Simulation summary

## rhombohedral chromic chloride
r2SCAN+rVV10 results
magnetic moment: 0.75 μ_B/atom
experiment: saturation moment per atom = 0.75 μB (rhombohedral low-temperature phase, in a saturating field, 2 K, magnetization)

## Mg6CdZnSe8 (space group #65), biaxially strained by -0.5% in the (100) plane
DFT-LDA results
remark: doubtful: the gap is so narrow that the bands may be inverted
me*: 0.24 m_e

## KYS2 (space group #166), +1.5% uniaxial deformation along [11-20], cell otherwise fixed
WC results
strain energy: 1.710 meV per atom
uniaxial stress (+ tensile, − compressive): 1.427 GPa

## Na3CaLaSe4 (space group #215)
DFT (PBEsol) results
bulk modulus B: 34 GPa

## MnGeO3 (manganese metagermanate) (space group #161), external pressure of 10 GPa
PET-OMat-S (machine-learned potential) results
remark: not the ground state
V/N: 9.8 Å³ per atom
experiment: MnGeO3 (Pbca) at ambient pressure: volume = 12.07 Å³/atom (diffraction)

## BSbO4 (space group #82)
DFT (PBEsol) results
static dielectric constant ε0: 6.9

## RuSe2 (ruthenium diselenide) (space group #58)
DFT (PBE) results
lowest ω_opt(Γ) (< 0 if imaginary): 123.0 1/cm

## Hf3GeO8 (space group Pmm2), at 3 GPa
DFT (PBEsol) results
remark: doubtful
hole eff. mass (directional harmonic avg.): 1.691 m_e

## MgSnO2 (space group #99)
PBEsol+D3 results
me*: 0.50 m_e

## ScCd4 (space group #87), -3% uniaxial deformation along [001], cell otherwise fixed
DFT (PBEsol) results
remark: doubtful
strain energy: 7.475 meV per atom

## Sn2CGe (space group #115)
WC results
mean density of states in a window of roughly ±0.2 eV centred on EF: 0.112 states/eV per atom

## PbGe4Se2Te3 (space group #107)
DFT-LDA results
V/N: 26.2 Å³ per atom

## TaWCO (space group #156)
PET-OMAD-S (machine-learned potential) results
second-order elastic constant C11: 272.5 GPa
second-order elastic constant C12: 176.3 GPa
second-order elastic constant C13: 224.9 GPa
second-order elastic constant C33: 481.2 GPa
second-order elastic constant C44: -26.02 GPa

## Ta2MoC3 (space group #12)
PET-OMat-S (machine-learned potential) results
ΔHf: -0.39 eV atom⁻¹

## CrAlO2Cl2 (space group #25), +3% uniaxial strain parallel to [010]
SCAN results
highest spin magnetic moment among all atomic sites: 2.732 μB

## Ga5In3N8 (space group P3m1)
PET-OMat-S (machine-learned potential) results
second-order elastic constant C44: 67.48 GPa
Poisson's ratio (Hill): 0.264
estimated Vickers hardness (empirical correlation): 12.04 GPa
longitudinal wave speed cL in a polycrystal: 6.304 km s⁻¹
transverse elastic wave velocity in the polycrystal: 3.570 km s⁻¹
θD from the mean sound velocity: 498.2 K

## Hf2TiVO8 (space group Pm), +2.25% biaxial strain in the (010) plane, other dimensions held
DFT (PBEsol) results
remark: doubtful
strain energy: 14.26 meV per atom

## ZrGeSi4N8 (space group #160), biaxially strained by -1% in the (11-20) plane
DFT (PBE) results
V/N: 9.6 Å³ per atom

## TiV2NbO8 (space group Cmmm), -1.5% uniaxial strain along [100], other dimensions held
DFT (PBE) results
mean density of states in a window of roughly ±0.4 eV centred on EF: 0.450 states/eV per atom
spin polarization ratio near the Fermi energy: 91.75 %
highest spin magnetic moment among all atomic sites: 1.349 μB
strain energy: 3.908 meV per atom
uniaxial stress (+ tensile, − compressive): -7.443 GPa

## BaCaMg4P4 (space group P2/m), +3% biaxial strain in the (100) plane
DFT (PBEsol) results
me*: 0.36 m_e

## ScB2N3 (space group #12), using the AlB2N3 cell parameters
rev-vdW-DF2 results
calculated E_gap: 0.00 eV

## In2CTe (space group #160), biaxially strained by -1% in the (0001) plane
DFT (PBE) results
cell parameter a: 3.973 Å
unit-cell parameter c: 22.22 Å
crystallographic density Dx: 6.058 g/cc
mean nearest-neighbor separation: 2.387 Å
minimum distance from In to its nearest neighbors: 2.201 Å
maximum first-shell bond length around indium: 2.320 Å

## ordered Sn0.5Ge0.125Si0.375 (space group #160), biaxially strained by -0.5% in the (0001) plane
DFT (PBEsol) results
V/N: 27.0 Å³ per atom

## In3B3N4P2 (space group #156)
rev-vdW-DF2 results
mean density of states in a window of roughly ±0.4 eV centred on EF: 0.288 states/eV per atom

## TiMo3Se4Te4, sheet
DFT (PBE) results
mean density of states in a window of roughly ±0.2 eV centred on EF: 0.386 states/eV per atom

## ordered Sc0.5Ga0.5N (space group #166)
DFT (PBE) results
bulk modulus B: 201 GPa

## TaRuN2 (space group #174), external pressure of 6 GPa
DFT (PBE) results
volume strain εV: -1.953 %

## LaScO3 (space group P3m1)
SevenNet-l3i5 (machine-learned potential) results
remark: doubtful: the cell is unstable against strain in DFT
second-order elastic constant C11: 162.5 GPa
second-order elastic constant C12: 129.4 GPa
second-order elastic constant C13: 56.47 GPa
second-order elastic constant C33: 100.3 GPa
second-order elastic constant C44: 48.13 GPa

## Cd6S3Se2Te (space group P4/mmm), at 6 GPa
PBE+D3(BJ) results
remark: doubtful
mean density of states in a window of roughly ±0.4 eV centred on EF: 0.140 states/eV per atom

## HgAl2SiO6 (space group P-3m1)
optB88-vdW results
remark: doubtful: the gap is so narrow that the bands may be inverted
me*: 0.32 m_e

## Si2GeO6 (space group #21), external pressure of 2.5 GPa
DFT (PBEsol) results
cell parameter a: 5.111 Å
b-axis lattice constant: 8.948 Å
unit-cell parameter c: 5.649 Å
crystallographic density Dx: 2.890 g/cc
mean nearest-neighbor separation: 1.624 Å
minimum distance from O to its nearest neighbors: 1.607 Å

## InNbO4 (indium orthoniobate) (space group #50)
DFT (PBE) results
ΔHf: -2.14 eV atom⁻¹